Compound & Space group & System & Functional & Remark & Volume [Å³/atom] & experimental value \\
\hline
TaMoSi$_2$C$_4$ & P3m1, #156 & - & r²SCAN+SOC & - & 12.0 & - \\
face-centered cubic Ar & - & at 8 GPa & rVV10 & - & 22.8 & - \\
La$_4$PtSe$_3$ (lanthanum platinum selenide) & Cmmm, #65 & +0.5% uniaxial strain along [010] & PBEsol & - & 27.4 & - \\
Zr$_3$AlN (zirconium aluminum nitride) & Cmcm, #63 & +2% uniaxial strain along [010] & HSE06 & - & 17.5 & - \\
MgZn$_5$O$_6$ (magnesium zinc oxide) & C222, #21 & +1.6% biaxial strain in the (010) plane & PET-OMAD-S (machine-learned potential) & - & 11.9 & - \\
Sr4In3AuN4 & I4mm & biaxially strained by +0.75% in the (001) plane & PBEsol & - & 19.8 & - \\
SrAuAs (strontium gold arsenide) & P-6m2, #187 & +2.4% biaxial strain in the (0001) plane & PET-OMat-S (machine-learned potential) & - & 26.3 & - \\
K$_2$HgGeSe$_4$ & I-42m, #121 & - & MACE-MPA-0+D3(BJ) (machine-learned potential) & - & 27.3 & - \\
intermetallic MnPtPdSn & F-43m, #216 & at 4 GPa & PBEsol & - & 15.6 & - \\
alpha-CF$_4$ & C2/c, #15 & at 6 GPa & r²SCAN+D3(BJ) & - & 9.6 & CF4 (C2/c) at ambient pressure: volume = 13.32 Å³/atom (diffraction) \\
Hf$_6$NiAs$_2$ (hafnium nickel arsenide) & P-62m, #189 & - & SevenNet-l3i5 (machine-learned potential) & - & 18.9 & - \\
intermetallic ZrFeCoGa & F-43m, #216 & - & LDA & - & 12.9 & - \\
TiCo$_4$Ge$_3$ (titanium cobalt germanide) & I4/mmm, #139 & - & r²SCAN & doubtful & 12.2 & - \\
Rb$_2$SbSeCl$_5$ & I4mm, #107 & - & PET-MAD-S 1.6 (machine-learned potential) & - & 30.2 & - \\
corundum-type In$_2$O$_3$ & - & - & r²SCAN & - & 12.8 & volume = 12.61 Å³/atom (diffraction) \\
intermetallic RhCu$_2$ & Cmcm, #63 & - & r²SCAN & - & 12.4 & - \\
TaRh$_3$B (tantalum rhodium boride) & Pm-3m, #221 & - & vdW-DF2 & - & 14.8 & - \\
Sr$_2$LaFe$_3$O$_9$ (strontium lanthanum iron oxide) & P-3m1, #164 & - & PBEsol & - & 11.0 & - \\
ScTlSe$_2$O$_8$ & P-3m1, #164 & - & MACE-MPA-0 (machine-learned potential) & - & 18.8 & - \\
intermetallic Os$_4$FeGa$_5$ & P4/mmm, #123 & - & PBEsol & - & 13.3 & - \\
Ag2HfSe3 & C2/m & at 1 GPa & r²SCAN & - & 23.2 & - \\
Ti$_2$SiMoC$_4$ & P3m1, #156 & - & HSE06 & - & 12.1 & - \\
intermetallic Sc$_4$FeCo & P4/mmm, #123 & - & PET-OMat-S (machine-learned potential) & - & 18.9 & - \\
intermetallic Y$_4$Pt$_4$Ga & C2/m, #12 & - & LDA & - & 20.6 & - \\
C22H18N4O6S2 & P21/c & +0.5% uniaxial strain along [100] & rVV10 & - & 9.8 & unstrained C22H18N4O6S2 (P21/c): volume = 9.99 Å³/atom (123 K, diffraction) \\
intermetallic Ti$_6$PtIn & Pm-3, #200 & at 1.5 GPa & PBEsol & - & 16.1 & - \\
Fe$_3$C$_2$ (iron carbide) & Cmcm, #63 & - & SevenNet-0 (machine-learned potential) & - & 8.5 & - \\
V3Mo13 & Amm2 & - & PET-MAD-S 1.6 (machine-learned potential) & - & 15.2 & - \\
Cu$_2$Se$_3$ (copper selenide) & Immm, #71 & - & r²SCAN & - & 19.6 & - \\
intermetallic Hf$_5$Ga$_4$ & P6$_3$/mcm, #193 & - & vdW-DF3-opt2 & - & 18.5 & - \\
Zr3Co3Zn2Hg & Amm2 & -3% biaxial strain in the (001) plane & PBEsol & - & 15.2 & - \\
cubic perovskite BaRuO$_3$ & - & - & PBEsol & doubtful & 12.6 & BaRuO3 (R-3m): volume = 13.78 Å³/atom (diffraction) \\